Computed values

ScInAlGaO6 in R3, -0.75% biaxial strain in the (0001) plane; GGA-PBEsol; theoretical E_gap: 3.17 eV
2H delafossite AlCuO₂; GGA-PBEsol; volume per atom: 9.9 A^3/atom [observed: volume 9.99 Å³/atom (diffraction)]
ordered Sn₀.₂₅Si₀.₂₅Ge₀.₅ in P3m1, no. 156; PET-OMAD-S (machine-learned potential) (remark: without LO-TO splitting); highest optical phonon frequency at Γ: 351 cm^-1
B₂NP in P6̄m2, no. 187; optB88-vdW; E_f: 0.06 eV/atom
MnPb₂Re₆O₁₈ in R3̄m, no. 166; PBE+U; net magnetic moment μ: 0.28 μ_B/atom
Al₆TaTi in Cmmm, no. 65; PW91; N(E) within ~0.2 eV of E_F: 0.288 states/eV per atom
Mn2CoAu in P4/mmm; GGA-PBEsol (remark: not the ground state); net magnetic moment μ: 2.20 μ_B/atom
Be₂RbBO₃F₂ in R32, no. 155, under biaxial strain of -3.6% in the (0001) plane, other dimensions fixed; GGA-PBEsol; reciprocal of the direction-averaged inverse hole effective mass: 1.675 mₑ; energy relative to the unstrained structure: 31.83 meV per atom; direction-averaged in-plane stress σ_ip (positive for tension): -11.67 GPa